Relaxed structures from a DFT study of Ca on Si's site in ZrSiO4 (I41/amd)

They can include metastable forms and reference structures, such as a clean host or a free molecule. Learned potentials proposed many of the starting structures, and made any amorphous part.

A periodic cell (CaO64Si15Zr16, charge -2), relaxed in r2SCAN with forces of up to 0.17 eV/Å left:
96
Lattice="6.6226 -6.6226 5.988 6.6226 6.6226 5.988 -6.6226 -6.6226 5.988" pbc="T T T"
O -1.203 -1.613 2.656
O 1.251 -1.615 2.72
Si -0.004 -1.651 3.742
O 1.443 1.181 3.773
Zr 3.344 1.599 3.898
O 3.448 -0.496 4.146
O 3.332 -2.915 4.201
O -0.007 -2.909 4.782
O -0.131 -0.524 4.901
Zr -0.001 -4.975 5.238
Si 3.305 -1.669 5.235
O 4.449 -5.108 5.57
O 2.064 -4.978 5.691
O -4.55 -4.914 5.687
O -2.1 -4.932 5.695
O 4.59 1.638 5.728
O 2.141 1.776 5.877
O 2.06 -1.644 6.271
O 4.476 -1.524 6.327
Zr 6.571 -1.631 6.576
Si 3.322 -4.977 6.73
O 6.152 -3.532 6.7
Zr -0.02 -1.687 6.728
Zr 6.632 5.124 6.701
Si -3.327 -4.996 6.753
Si 3.398 1.686 6.834
O 6.667 -6.176 6.946
O -0.008 -6.186 7.131
O 0.004 -3.763 7.145
O 6.642 0.458 7.169
O 6.641 2.912 7.18
O -3.287 -6.238 7.775
O 3.36 -6.177 7.816
O 3.36 -3.722 7.751
O -3.5 -3.814 7.868
O 3.353 0.451 7.881
O 3.45 2.907 7.89
Zr -3.302 -8.286 8.233
Zr 3.348 -8.247 8.23
Si 0.035 -4.979 8.232
Ca 7.149 -4.454 8.227
Zr 3.309 -1.653 8.229
Si 6.618 1.684 8.228
O -1.197 -8.243 8.58
O 1.258 -8.143 8.572
O 7.783 -1.854 8.593
O -1.246 -1.724 8.634
O 1.212 -1.696 8.619
O 5.36 -1.635 8.682
O -1.192 -4.959 9.29
O 1.262 -4.958 9.28
O 5.41 1.642 9.327
O 7.832 1.654 9.317
O 5.423 -4.93 9.512
Si 0.037 -8.2 9.628
Si -0.009 -1.688 9.688
Si 6.6 -1.678 9.706
Zr 9.909 1.629 9.732
Zr 3.477 -4.963 9.756
Zr 3.303 1.669 9.767
O 3.294 -2.866 10.137
O 9.858 -0.482 10.113
O 3.302 -9.484 10.154
O 3.337 -7.059 10.177
O 9.95 -2.896 10.16
O 3.283 -0.422 10.19
O 0.129 -9.46 10.581
O -0.012 -7.01 10.736
O -0.021 -0.434 10.679
O 0.009 -2.874 10.784
O 6.679 -2.899 10.775
O 6.663 -0.451 10.765
Zr -0.072 -11.567 11.192
Si 3.3 -8.282 11.231
Zr 0.056 -4.92 11.223
Si 3.308 -1.667 11.223
Si 9.937 -1.673 11.217
Zr 6.655 -5.043 11.252
O 2.103 -4.963 11.661
O 4.542 -4.989 11.769
O 4.491 -8.358 12.334
O 2.078 -8.272 12.289
O 2.108 -1.683 12.309
O 4.55 -1.693 12.26
O 8.734 -1.672 12.293
O 11.159 -1.636 12.272
Zr 6.643 -1.67 12.683
Si 3.287 -4.982 12.76
O 6.628 -6.217 13.185
O 6.632 -3.73 13.171
O 3.249 -6.22 13.812
O 3.275 -3.762 13.83
Zr 3.286 -8.311 14.219
Si 6.633 -4.965 14.218
O 5.378 -4.969 15.248
O 7.866 -4.971 15.267

A periodic cell (CaO64Si15Zr16), relaxed in r2SCAN with forces of up to 0.35 eV/Å left:
96
Lattice="6.6226 -6.6226 5.988 6.6226 6.6226 5.988 -6.6226 -6.6226 5.988" pbc="T T T"
O -1.235 -1.642 2.656
O 1.222 -1.54 2.705
Zr 3.683 1.632 3.618
Si -0.031 -1.629 3.736
O 3.428 -0.432 4.116
O 3.296 -2.87 4.157
O 1.731 1.508 4.495
O -0.019 -2.879 4.779
O -0.079 -0.449 4.86
Zr 0.005 -4.974 5.199
Si 3.314 -1.634 5.206
O -4.533 -4.951 5.636
O 4.477 -5.005 5.616
O 4.477 1.621 5.611
O -2.074 -4.974 5.679
O 2.083 -4.974 5.677
O 2.075 -1.604 6.252
O 4.502 -1.618 6.296
Zr 6.59 -1.709 6.643
Si -3.321 -4.976 6.682
Si 3.325 -4.971 6.739
Zr -0.006 -1.672 6.709
Zr 6.604 5.057 6.67
Si 3.359 1.674 6.759
O 6.504 -3.65 6.909
O 6.64 -6.248 6.959
O 0.073 -6.186 7.11
O 0.074 -3.754 7.109
O 6.608 0.438 7.159
O 6.599 2.878 7.161
O -3.407 -6.158 7.811
O 3.356 -6.19 7.801
O -3.422 -3.8 7.818
O 3.356 -3.737 7.782
O 3.268 0.434 7.765
O 3.332 2.883 7.806
Zr -3.328 -8.31 8.221
Zr 3.32 -8.25 8.215
Si 0.202 -4.97 8.164
Zr 3.312 -1.673 8.209
Si 6.584 1.657 8.224
Ca 7.311 -4.837 8.412
O -1.232 -8.179 8.591
O 1.222 -8.228 8.601
O -1.24 -1.746 8.608
O 1.215 -1.705 8.604
O 7.825 -1.831 8.665
O 5.374 -1.646 8.652
O -1.029 -4.966 9.234
O 1.354 -4.966 9.269
O 5.361 1.642 9.294
O 7.8 1.653 9.313
O 5.445 -4.976 9.553
Si -0.008 -8.225 9.661
Zr 3.445 -4.968 9.736
Si -0.01 -1.706 9.674
Si 6.59 -1.693 9.716
Zr 3.268 1.657 9.718
Zr 9.896 1.638 9.773
O 3.298 -9.502 10.139
O 9.997 -2.936 10.13
O 9.895 -0.489 10.131
O 3.279 -0.429 10.137
O 3.313 -7.059 10.161
O 3.318 -2.877 10.15
O -0.029 -9.474 10.657
O -0.003 -7.017 10.75
O -0.026 -0.461 10.681
O -0.007 -2.916 10.756
O 6.588 -2.898 10.817
O 6.626 -0.454 10.766
Si 3.297 -8.287 11.215
Si 3.297 -1.652 11.208
Si 9.929 -1.708 11.203
Zr -0.063 -11.592 11.258
Zr 0.066 -4.96 11.253
Zr 6.353 -4.974 11.387
O 2.037 -4.966 11.671
O 4.397 -4.984 11.788
O 8.544 -4.624 11.869
O 2.084 -8.276 12.289
O 4.503 -8.316 12.305
O 2.093 -1.682 12.293
O 8.706 -1.697 12.266
O 11.136 -1.686 12.277
O 4.513 -1.628 12.284
Zr 6.623 -1.651 12.695
Si 3.165 -4.978 12.807
O 6.557 -6.196 13.206
O 6.471 -3.723 13.229
O 3.194 -6.209 13.842
O 3.211 -3.752 13.847
Zr 3.286 -8.273 14.212
Si 6.563 -4.965 14.275
O 5.327 -5 15.304
O 7.829 -4.952 15.27

A periodic cell (CaO64Si15Zr16, charge +2), relaxed in r2SCAN with forces of up to 0.26 eV/Å left:
96
Lattice="6.6226 -6.6226 5.988 6.6226 6.6226 5.988 -6.6226 -6.6226 5.988" pbc="T T T"
O -1.198 -1.585 2.611
O 1.205 -1.61 2.646
O 1.411 1.277 3.614
Si -0.011 -1.634 3.734
Zr 3.396 1.529 3.887
O 3.296 -2.956 4.169
O 3.393 -0.535 4.176
O -0.013 -2.892 4.764
O -0.108 -0.474 4.852
Zr 0 -4.958 5.246
Si 3.281 -1.737 5.239
O 4.464 -5.166 5.543
O -2.176 -4.98 5.622
O 2.057 -5.003 5.647
O 4.627 1.618 5.721
O 2.187 1.654 5.811
O -4.76 -5.004 5.996
O 2.059 -1.686 6.303
O 4.49 -1.656 6.315
Si 3.3 -5.021 6.692
Zr -0.018 -1.656 6.731
Zr 6.519 -1.497 6.676
Si -3.308 -5.05 6.768
Si 3.424 1.64 6.812
Zr 6.628 4.829 6.759
O 5.998 -3.857 6.918
O -0.021 -6.189 7.149
O -0.026 -3.743 7.147
O 6.655 0.464 7.131
O 6.655 2.859 7.155
O 3.295 -3.775 7.743
O -3.197 -6.261 7.824
O 3.297 -6.208 7.809
O 5.794 -5.124 7.845
O -3.285 -3.805 7.844
O 3.391 0.414 7.866
O 3.436 2.87 7.859
Zr -3.288 -8.323 8.228
Zr 3.299 -8.287 8.234
Si 0.002 -4.968 8.212
Ca 7.74 -3.901 8.173
Zr 3.275 -1.689 8.237
Si 6.645 1.648 8.24
O -1.207 -8.317 8.628
O 7.795 -1.659 8.596
O 5.385 -1.614 8.635
O 1.226 -8.271 8.652
O -1.206 -1.604 8.705
O 1.211 -1.602 8.686
O 5.422 -4.8 9.143
O -1.171 -4.96 9.325
O 1.235 -4.96 9.274
O 5.428 1.638 9.3
O 7.861 1.627 9.287
Si 0 -8.265 9.7
Zr 3.28 -4.987 9.686
Si 6.589 -1.617 9.72
Zr 3.355 1.633 9.715
Zr 9.919 1.605 9.679
Si 0.016 -1.603 9.779
O 3.287 -2.882 10.116
O 9.89 -2.92 10.142
O 9.886 -0.489 10.106
O 3.278 -9.537 10.17
O 3.298 -7.09 10.169
O 3.266 -0.43 10.194
O 6.7 -2.916 10.681
O -0.019 -9.461 10.809
O -0.013 -7.037 10.772
O 0.026 -2.864 10.807
O 6.611 -0.434 10.806
O 0.006 -0.421 10.934
Zr -0.09 -11.542 11.064
Si 3.274 -8.319 11.24
Zr 6.792 -5.029 11.194
Zr 0.063 -4.947 11.177
Si 3.302 -1.683 11.221
Si 9.923 -1.696 11.211
O 4.592 -4.967 11.531
O 2.132 -4.975 11.62
O 2.04 -8.37 12.314
O 4.499 -8.326 12.321
O 2.09 -1.686 12.313
O 4.546 -1.719 12.261
O 8.724 -1.671 12.306
O 11.166 -1.676 12.268
Si 3.399 -4.977 12.649
Zr 6.629 -1.668 12.706
O 6.675 -6.195 13.136
O 6.69 -3.739 13.108
O 3.365 -6.205 13.728
O 3.357 -3.78 13.75
Zr 3.384 -8.252 14.223
Si 6.68 -4.953 14.167
O 5.432 -4.959 15.219
O 7.865 -4.946 15.3

A periodic cell (CaO64Si15Zr16, charge +4), relaxed in r2SCAN with forces of up to 0.19 eV/Å left:
96
Lattice="6.6226 -6.6226 5.988 6.6226 6.6226 5.988 -6.6226 -6.6226 5.988" pbc="T T T"
O -1.218 -1.61 2.585
O 1.185 -1.49 2.629
Zr 3.733 1.5 3.621
Si -0.038 -1.593 3.713
O 3.257 -2.927 4.132
O 3.473 -0.508 4.112
O 1.771 1.345 4.551
O 0 -2.851 4.741
O -0.158 -0.415 4.826
Zr 0 -4.934 5.196
Si 3.308 -1.707 5.201
O 4.519 -5.079 5.586
O -2.116 -4.95 5.641
O 2.088 -5.011 5.63
O 4.527 1.596 5.606
O -4.622 -5.06 5.695
O 4.514 -1.718 6.287
O 2.069 -1.61 6.25
Si -3.341 -5.024 6.677
Si 3.327 -5.01 6.685
Zr -0.005 -1.667 6.703
Zr 6.552 -1.546 6.687
Zr 6.602 4.826 6.73
Si 3.409 1.648 6.762
O 0.042 -6.18 7.124
O 6.366 -4.071 7.077
O 0.095 -3.727 7.096
O 6.602 0.449 7.115
O 6.631 2.844 7.138
O 3.322 -3.777 7.748
O -3.282 -6.214 7.797
O 3.349 -6.211 7.782
O -3.412 -3.83 7.809
O 3.308 0.409 7.766
O 3.367 2.86 7.803
O 6.122 -5.301 7.952
Si 0.179 -4.948 8.138
Zr -3.308 -8.354 8.201
Zr 3.29 -8.291 8.203
Zr 3.27 -1.688 8.206
Si 6.604 1.634 8.229
O -1.216 -8.285 8.622
O 1.211 -8.289 8.639
O 7.772 -1.663 8.616
O 5.368 -1.624 8.603
O -1.218 -1.657 8.672
O 1.202 -1.607 8.657
Ca 7.756 -3.902 8.798
O -1.007 -4.887 9.246
O 5.551 -4.906 9.187
O 1.326 -4.984 9.263
O 5.381 1.643 9.277
O 7.824 1.613 9.279
Zr 3.317 -4.993 9.641
Si -0.009 -8.276 9.705
Si 6.533 -1.58 9.721
Zr 3.305 1.629 9.719
Zr 9.894 1.602 9.725
Si 0.003 -1.627 9.753
O 3.281 -9.526 10.135
O 3.318 -7.076 10.144
O 9.856 -2.98 10.082
O 3.307 -2.904 10.112
O 3.296 -0.452 10.138
O 9.905 -0.518 10.102
O 6.637 -2.918 10.676
O -0.022 -9.472 10.825
O -0.027 -7.035 10.762
O 0.024 -2.888 10.785
O 6.564 -0.418 10.808
O -0.015 -0.439 10.906
Zr -0.057 -11.561 11.071
Si 3.282 -8.31 11.21
Zr 0.095 -4.959 11.199
Si 3.295 -1.686 11.198
Si 9.905 -1.747 11.179
Zr 6.451 -5.006 11.403
O 2.072 -4.997 11.626
O 4.457 -4.96 11.572
O 8.599 -4.64 11.862
O 11.146 -1.744 12.235
O 2.056 -8.319 12.293
O 4.503 -8.333 12.304
O 2.077 -1.69 12.287
O 4.524 -1.7 12.268
O 8.695 -1.7 12.269
Si 3.27 -4.98 12.699
Zr 6.616 -1.632 12.713
O 6.497 -3.736 13.149
O 6.581 -6.179 13.161
O 3.316 -6.205 13.754
O 3.279 -3.781 13.772
Zr 3.367 -8.237 14.186
Si 6.594 -4.945 14.216
O 5.375 -4.978 15.269
O 7.825 -4.93 15.258

A periodic cell (CaO64Si15Zr16, charge -1, atomic moments summing to 0.9 μB), relaxed in r2SCAN with forces of up to 0.23 eV/Å left:
96
Lattice="6.6226 -6.6226 5.988 6.6226 6.6226 5.988 -6.6226 -6.6226 5.988" pbc="T T T"
O -1.206 -1.619 2.655
O 1.245 -1.599 2.712
Si -0.005 -1.641 3.741
O 1.449 1.231 3.775
Zr 3.431 1.617 3.844
O 3.331 -2.894 4.19
O 3.427 -0.47 4.154
O 0 -2.895 4.786
O -0.107 -0.503 4.893
Zr 0.006 -4.968 5.235
Si 3.315 -1.659 5.237
O 4.471 -5.081 5.578
O 2.079 -4.974 5.686
O -4.54 -4.926 5.679
O -2.092 -4.936 5.693
O 4.585 1.641 5.706
O 2.115 1.713 5.821
O 2.078 -1.644 6.281
O 4.506 -1.548 6.317
Zr 6.591 -1.543 6.627
Si -3.319 -4.99 6.746
Si 3.334 -4.979 6.73
O 6.206 -3.524 6.695
Zr -0.011 -1.676 6.722
Zr 6.632 5.114 6.705
Si 3.378 1.666 6.8
O 6.671 -6.174 6.943
O 0.017 -6.191 7.137
O 0.024 -3.76 7.136
O 6.646 0.487 7.179
O 6.643 2.924 7.176
O -3.278 -6.212 7.801
O 3.354 -6.18 7.816
O 3.375 -3.73 7.76
O -3.487 -3.804 7.863
O 3.358 0.442 7.86
O 3.404 2.894 7.852
Zr -3.308 -8.288 8.228
Zr 3.343 -8.256 8.231
Si 0.066 -4.974 8.218
Ca 7.139 -4.456 8.23
Zr 3.309 -1.657 8.227
Si 6.622 1.715 8.242
O -1.206 -8.237 8.6
O 1.246 -8.191 8.607
O 7.793 -1.837 8.597
O -1.241 -1.734 8.632
O 1.219 -1.699 8.617
O 5.385 -1.629 8.659
O -1.164 -4.951 9.279
O 1.276 -4.954 9.283
O 5.404 1.665 9.322
O 7.837 1.672 9.324
O 5.422 -4.926 9.517
Si 0.018 -8.218 9.658
Si -0.003 -1.699 9.681
Si 6.608 -1.67 9.714
Zr 9.919 1.638 9.737
Zr 3.467 -4.965 9.757
Zr 3.303 1.669 9.75
O 3.306 -2.864 10.14
O 9.869 -0.481 10.119
O 3.303 -9.489 10.151
O 3.336 -7.059 10.174
O 9.953 -2.901 10.161
O 3.296 -0.423 10.178
O 0.065 -9.481 10.636
O -0.016 -0.449 10.68
O -0.007 -7.011 10.754
O 0.013 -2.878 10.783
O 6.672 -2.891 10.781
O 6.661 -0.443 10.767
Zr -0.045 -11.626 11.174
Si 3.301 -8.283 11.228
Zr 0.068 -4.904 11.222
Si 3.314 -1.661 11.224
Si 9.936 -1.673 11.22
Zr 6.593 -5.021 11.274
O 2.096 -4.96 11.664
O 4.526 -4.988 11.767
O 4.494 -8.35 12.329
O 2.072 -8.266 12.285
O 2.108 -1.668 12.306
O 4.552 -1.678 12.269
O 8.73 -1.67 12.298
O 11.16 -1.638 12.275
Zr 6.641 -1.669 12.698
Si 3.276 -4.976 12.766
O 6.615 -6.22 13.184
O 6.623 -3.738 13.167
O 3.24 -6.214 13.815
O 3.274 -3.756 13.831
Zr 3.302 -8.294 14.216
Si 6.625 -4.971 14.217
O 5.377 -4.982 15.251
O 7.857 -4.975 15.269

A periodic cell (CaO64Si15Zr16, charge +3, atomic moments summing to 0.9 μB), relaxed in r2SCAN with forces of up to 0.31 eV/Å left:
96
Lattice="6.6226 -6.6226 5.988 6.6226 6.6226 5.988 -6.6226 -6.6226 5.988" pbc="T T T"
O -1.226 -1.694 2.63
O 1.182 -1.521 2.641
Zr 3.703 1.542 3.618
Si -0.031 -1.628 3.738
O 3.266 -2.908 4.125
O 3.431 -0.487 4.104
O 1.751 1.386 4.537
O 0.016 -2.877 4.768
O -0.131 -0.447 4.859
Zr 0.014 -4.947 5.189
Si 3.292 -1.686 5.195
O 4.533 -5.064 5.625
O 2.102 -4.985 5.643
O 4.51 1.595 5.605
O -4.591 -5.068 5.684
O -2.097 -4.942 5.651
O 4.493 -1.677 6.271
O 2.062 -1.621 6.262
Zr 6.566 -1.665 6.599
Si -3.33 -5.011 6.677
Si 3.337 -5 6.706
Zr -0.004 -1.665 6.743
Zr 6.595 4.841 6.74
Si 3.396 1.654 6.76
O 6.534 -3.689 6.859
O 0.048 -6.163 7.095
O 0.093 -3.72 7.111
O 6.618 0.428 7.116
O 6.62 2.84 7.146
O -3.303 -6.197 7.798
O 3.318 -6.209 7.792
O -3.444 -3.821 7.811
O 3.355 -3.78 7.782
O 3.284 0.418 7.765
O 3.368 2.864 7.802
Si 0.164 -4.947 8.139
Zr -3.317 -8.338 8.196
Zr 3.297 -8.287 8.201
O 6.118 -5.814 8.205
Zr 3.29 -1.68 8.202
Si 6.609 1.604 8.221
O -1.229 -8.167 8.548
O 1.217 -8.201 8.57
Ca 7.593 -4.043 8.647
O 7.803 -1.745 8.625
O 5.366 -1.631 8.6
O -1.218 -1.626 8.689
O 1.205 -1.599 8.683
O -1.027 -4.897 9.239
O 5.541 -5.187 9.252
O 1.308 -4.981 9.268
O 5.387 1.622 9.282
O 7.83 1.615 9.283
Si -0.015 -8.177 9.614
Zr 3.285 -4.997 9.664
Si 6.552 -1.629 9.689
Zr 3.299 1.63 9.722
Zr 9.914 1.611 9.738
Si -0.001 -1.586 9.783
O 3.276 -9.521 10.134
O 3.341 -7.075 10.141
O 9.933 -2.969 10.095
O 3.304 -2.909 10.118
O 3.299 -0.452 10.132
O 9.896 -0.507 10.11
O -0.039 -9.42 10.621
O 6.587 -2.985 10.63
O -0.022 -6.992 10.72
O 0.007 -2.872 10.801
O 6.599 -0.461 10.786
O -0.013 -0.413 10.948
Zr -0.042 -11.425 11.166
Si 3.305 -8.305 11.21
Zr 0.072 -4.965 11.227
Si 3.288 -1.683 11.192
Si 9.921 -1.738 11.179
Zr 6.454 -5.018 11.437
O 2.07 -4.984 11.629
O 4.453 -4.969 11.59
O 8.594 -4.611 11.855
O 4.52 -1.694 12.249
O 8.694 -1.729 12.242
O 2.082 -8.275 12.274
O 4.517 -8.346 12.311
O 2.078 -1.686 12.291
O 11.141 -1.71 12.264
Si 3.263 -4.98 12.713
Zr 6.615 -1.624 12.674
O 6.593 -6.162 13.196
O 6.493 -3.719 13.174
O 3.312 -6.202 13.767
O 3.283 -3.771 13.775
Zr 3.339 -8.248 14.193
Si 6.595 -4.924 14.259
O 5.369 -4.963 15.295
O 7.842 -4.907 15.273

A periodic cell (CaO64Si15Zr16, charge +3, atomic moments summing to 0.9 μB), relaxed in r2SCAN with forces of up to 0.39 eV/Å left:
96
Lattice="6.6226 -6.6226 5.988 6.6226 6.6226 5.988 -6.6226 -6.6226 5.988" pbc="T T T"
O -1.202 -1.568 2.613
O 1.204 -1.607 2.638
O 1.382 1.304 3.582
Si -0.01 -1.628 3.729
Zr 3.43 1.538 3.874
O 3.297 -2.949 4.162
O 3.357 -0.517 4.19
O -0.021 -2.88 4.766
O -0.074 -0.451 4.837
Zr -0.008 -4.958 5.241
Si 3.285 -1.739 5.242
O 4.461 -5.155 5.544
O -2.185 -4.999 5.615
O 2.046 -4.998 5.643
O 4.624 1.614 5.712
O 2.184 1.658 5.788
O -4.782 -4.994 6.033
O 2.069 -1.698 6.313
O 4.509 -1.683 6.309
Si 3.28 -5.024 6.686
Zr -0.011 -1.663 6.725
Zr 6.534 -1.447 6.686
Si -3.304 -5.054 6.768
Si 3.419 1.638 6.8
Zr 6.626 4.837 6.757
O 5.943 -3.977 6.979
O -0.033 -3.744 7.142
O 6.669 0.49 7.128
O -0.017 -6.189 7.152
O 6.646 2.872 7.152
O -3.204 -6.253 7.841
O 3.302 -6.208 7.807
O -3.259 -3.803 7.841
O 3.308 -3.786 7.751
O 5.79 -5.154 7.86
O 3.388 0.41 7.851
O 3.433 2.864 7.852
Ca 7.777 -3.872 8.13
Zr -3.293 -8.326 8.225
Zr 3.296 -8.297 8.233
Si 0.001 -4.965 8.207
Zr 3.279 -1.689 8.239
Si 6.646 1.671 8.242
O -1.211 -8.319 8.649
O 7.802 -1.66 8.604
O 5.397 -1.607 8.624
O 1.22 -8.295 8.663
O -1.198 -1.6 8.697
O 1.218 -1.614 8.683
O 5.442 -4.782 9.111
O -1.165 -4.961 9.327
O 1.231 -4.949 9.275
O 5.428 1.638 9.297
O 7.857 1.646 9.29
Si -0.002 -8.282 9.721
Zr 3.251 -4.995 9.694
Si 6.591 -1.621 9.726
Zr 3.367 1.63 9.703
Zr 9.909 1.609 9.676
Si 0.02 -1.61 9.772
O 3.309 -2.888 10.117
O 9.895 -2.922 10.14
O 9.89 -0.486 10.11
O 3.283 -9.543 10.171
O 3.284 -7.092 10.168
O 3.264 -0.434 10.184
O 6.679 -2.931 10.681
O -0.003 -7.034 10.775
O 0.021 -2.864 10.804
O 6.616 -0.437 10.809
O -0.028 -9.469 10.851
O 0.01 -0.424 10.924
Zr -0.084 -11.566 11.034
Si 3.275 -8.324 11.24
Zr 6.779 -5.02 11.242
Zr 0.062 -4.934 11.18
Si 3.306 -1.683 11.221
Si 9.921 -1.696 11.213
O 4.591 -4.976 11.529
O 2.133 -4.97 11.617
O 2.044 -8.384 12.323
O 4.506 -8.307 12.314
O 2.09 -1.688 12.307
O 4.546 -1.707 12.269
O 8.718 -1.679 12.306
O 11.164 -1.673 12.268
Si 3.398 -4.975 12.65
Zr 6.625 -1.659 12.715
O 6.685 -6.196 13.137
O 6.685 -3.744 13.108
O 3.356 -6.201 13.73
O 3.361 -3.778 13.749
Zr 3.398 -8.241 14.223
Si 6.681 -4.957 14.168
O 5.432 -4.967 15.215
O 7.865 -4.949 15.3

A periodic cell (CaO64Si15Zr16, charge -1, atomic moments summing to 0.9 μB), relaxed in r2SCAN with forces of up to 0.14 eV/Å left:
96
Lattice="6.6226 -6.6226 5.988 6.6226 6.6226 5.988 -6.6226 -6.6226 5.988" pbc="T T T"
O 1.169 -1.541 2.642
O -1.219 -1.648 2.676
Si -0.014 -1.663 3.763
Zr 3.308 1.689 3.868
O 3.253 -2.854 4.151
O 3.318 -0.434 4.176
O 0.013 -2.894 4.798
O 0.042 -0.431 4.803
Si 3.305 -1.652 5.244
Zr 0.002 -4.987 5.267
O -4.537 -4.965 5.649
O 4.491 -4.895 5.599
O -2.098 -5.012 5.708
O 2.082 -4.974 5.698
O 4.585 1.65 5.723
O 2.129 1.595 5.852
O 4.53 -1.681 6.299
O 2.096 -1.649 6.32
O 6.427 -6.54 6.436
Si 3.335 -4.965 6.739
Zr 6.622 -1.827 6.718
Zr 0.007 -1.652 6.724
Si -3.341 -4.953 6.752
Si 3.385 1.629 6.823
Zr 6.587 4.717 6.752
O 6.63 -3.797 6.942
O 0.004 -3.752 7.146
O 0.006 -6.178 7.158
O 6.632 0.324 7.188
O 6.638 2.739 7.217
O -3.523 -6.16 7.835
O 3.398 -6.213 7.772
O 3.341 -3.759 7.818
O -3.293 -3.728 7.801
O 3.407 0.404 7.882
O 3.396 2.863 7.876
Zr -3.321 -8.266 8.241
Zr 3.292 -8.281 8.238
Ca 6.961 -5.569 8.196
Si 0.022 -4.958 8.24
Zr 3.332 -1.691 8.244
Si 6.622 1.506 8.273
O -1.244 -8.21 8.627
O 1.214 -8.231 8.618
O 1.233 -1.762 8.623
O -1.217 -1.745 8.606
O 5.403 -1.712 8.66
O 7.857 -1.723 8.698
O -1.204 -4.972 9.3
O 1.24 -4.97 9.302
O 7.836 1.591 9.344
O 5.411 1.6 9.35
O 5.373 -5.006 9.526
Si -0.01 -8.213 9.673
O 8.006 -4.636 9.675
Si 0.002 -1.721 9.665
Si 6.614 -1.683 9.732
Zr 3.432 -4.972 9.779
Zr 3.312 1.637 9.767
Zr 9.921 1.657 9.752
O 3.317 -9.506 10.173
O 3.285 -7.077 10.151
O 3.313 -2.879 10.176
O 10.023 -2.849 10.163
O 3.267 -0.452 10.174
O 9.971 -0.427 10.188
O 0.03 -0.308 10.442
O -0.012 -9.45 10.686
O 0.002 -7.047 10.781
O -0.015 -2.866 10.813
O 6.619 -0.435 10.787
O 6.527 -2.818 10.877
Zr -0.029 -11.484 11.125
Si 3.307 -8.28 11.234
Zr 0.033 -5.05 11.214
Zr 6.633 -4.908 11.246
Si 3.274 -1.666 11.241
Si 9.948 -1.657 11.241
O 2.074 -4.984 11.684
O 4.52 -4.943 11.781
O 2.097 -8.288 12.309
O 4.543 -8.254 12.28
O 11.14 -1.768 12.327
O 2.046 -1.717 12.298
O 8.71 -1.662 12.289
O 4.478 -1.607 12.332
Zr 6.606 -1.634 12.702
Si 3.27 -4.967 12.776
O 6.616 -6.205 13.183
O 6.627 -3.708 13.153
O 3.274 -6.192 13.841
O 3.215 -3.733 13.833
Zr 3.303 -8.294 14.231
Si 6.624 -4.945 14.196
O 5.372 -4.876 15.226
O 7.866 -4.895 15.239

A periodic cell (CaO64Si15Zr16, charge -1, atomic moments summing to 0.9 μB), relaxed in r2SCAN with forces of up to 0.22 eV/Å left:
96
Lattice="6.6226 -6.6226 5.988 6.6226 6.6226 5.988 -6.6226 -6.6226 5.988" pbc="T T T"
O -1.231 -1.64 2.665
O 1.221 -1.547 2.696
Si -0.021 -1.632 3.737
Zr 3.554 1.636 3.712
O 3.414 -0.44 4.143
O 1.583 1.511 4.1
O 3.288 -2.87 4.165
O -0.001 -2.884 4.779
O -0.077 -0.47 4.873
Zr 0.007 -4.971 5.218
Si 3.305 -1.639 5.221
O 4.464 -5.01 5.595
O 4.491 1.643 5.649
O -2.086 -4.966 5.682
O 2.077 -4.972 5.68
O -4.553 -4.949 5.673
O 1.926 1.766 6.077
O 2.076 -1.61 6.277
O 4.498 -1.605 6.301
Zr 6.585 -1.686 6.629
Si -3.32 -4.976 6.71
Si 3.323 -4.972 6.737
Zr -0.012 -1.671 6.713
Zr 6.602 5.05 6.665
O 6.392 -3.614 6.83
Si 3.363 1.666 6.81
O 6.564 -6.259 6.904
O 0.051 -6.183 7.118
O 0.05 -3.756 7.121
O 6.607 0.444 7.164
O 6.606 2.883 7.167
O -3.376 -6.173 7.809
O 3.359 -6.192 7.797
O -3.422 -3.788 7.825
O 3.359 -3.737 7.78
O 3.382 0.433 7.849
O 3.427 2.885 7.863
Zr -3.326 -8.293 8.23
Zr 3.328 -8.259 8.225
Si 0.142 -4.971 8.192
Zr 3.317 -1.668 8.223
Si 6.597 1.663 8.229
Ca 7.22 -4.808 8.274
O -1.23 -8.18 8.593
O 1.23 -8.207 8.594
O -1.244 -1.755 8.614
O 1.217 -1.714 8.605
O 7.819 -1.824 8.651
O 5.376 -1.65 8.661
O -1.09 -4.966 9.25
O 1.323 -4.963 9.278
O 5.395 1.648 9.326
O 7.818 1.656 9.308
O 5.44 -4.965 9.53
Si 0.001 -8.213 9.65
Zr 3.466 -4.968 9.748
Si -0.009 -1.711 9.668
Si 6.597 -1.688 9.717
Zr 3.293 1.657 9.744
Zr 9.9 1.644 9.757
O 9.988 -2.91 10.146
O 9.886 -0.476 10.136
O 3.286 -9.5 10.158
O 3.316 -7.062 10.162
O 3.313 -2.873 10.152
O 3.274 -0.43 10.165
O 0.002 -9.47 10.623
O -0.016 -0.457 10.654
O -0.003 -7.016 10.752
O -0.004 -2.907 10.765
O 6.593 -2.875 10.829
O 6.64 -0.444 10.764
Zr -0.076 -11.588 11.204
Si 3.294 -8.282 11.223
Zr 0.061 -4.955 11.241
Si 3.296 -1.658 11.22
Si 9.927 -1.691 11.212
Zr 6.495 -4.982 11.34
O 2.058 -4.964 11.677
O 4.458 -4.982 11.767
O 2.08 -8.266 12.293
O 4.5 -8.323 12.309
O 2.09 -1.684 12.3
O 8.711 -1.701 12.28
O 11.137 -1.677 12.279
O 4.515 -1.634 12.289
Zr 6.621 -1.654 12.694
Si 3.225 -4.974 12.783
O 6.524 -6.217 13.214
O 6.498 -3.72 13.215
O 3.227 -6.205 13.832
O 3.245 -3.749 13.836
Zr 3.287 -8.281 14.218
Si 6.581 -4.968 14.249
O 5.346 -4.981 15.292
O 7.847 -4.962 15.253
